Simulation summary

* 2H-BaMnO3 in P6_3/mmc, hexagonal: PBEsol (remark: not the ground state) largest spin moment on one atom 2.681 μB; vs measured: ordered moment 1.31 μB (for Mn, 1.7 K, neutron powder diffraction)
* hexagonal potassium yttrium molybdenum oxide (KYMo2O6) in P-6m2, hexagonal: PBE largest spin moment on one atom 0.786 μB